Calculated properties

Formula  Symmetry  Case  Theory  Result  experiment
BaScAu2Ga2  No. 164  -  DFT-LDA  average DOS within approximately ±0.2 eV of the Fermi level 0.567 states/eV per atom  -
chalcopyrite MgSiN2  -  at 5 GPa  HSE06 hybrid DFT  calculated band gap Eg 4.83 eV  MgSiN2 (wurtzite-type superstructure, orthorhombic, Pna21) at ambient pressure: band gap = 5.6 eV (powder, X-ray absorption and emission spectroscopy)
ZnVN2  No. 166  -  DFT-LDA  calculated band gap Eg 0.00 eV  -
HfPt2S2Se4  No. 12  -  HSE06+D3(BJ)  calculated band gap Eg 0.91 eV  -